{"formula": "Ti4InC2O", "sg": "P-6m2", "xc": "HSE06", "volume [Å³ per atom]": 12.3}
{"formula": "CdI2-type stannic selenide", "xc": "rev-vdW-DF2", "volume [Å³ per atom]": 26.3, "measured": "volume = 25.74 Å³/atom (diffraction)"}